First-principles data

Pt4Pd6LiAu in I4/mmm
functional: r²SCAN+rVV10
average DOS within approximately ±0.4 eV of the Fermi level: 1.224 states/eV per atom

orthorhombic Ge$_{3}$Si$_{2}$C in Imm2
functional: r²SCAN
average DOS within approximately ±0.4 eV of the Fermi level: 0.043 states/eV per atom

monoclinic Ni$_{2}$Ga$_{2}$Si in C2/m
functional: HSE06
average DOS within approximately ±0.4 eV of the Fermi level: 0.199 states/eV per atom

orthorhombic FeSn in Cmmm
functional: AM05
average DOS within approximately ±0.4 eV of the Fermi level: 0.905 states/eV per atom
spin polarization near E$_{F}$: -33.59 %
maximum local spin moment: 2.039 μ_B
measured: FeSn (hexagonal kagome (CoSn type), P6/mmm): ordered moment = 1.85 μB (for Fe, 100 K)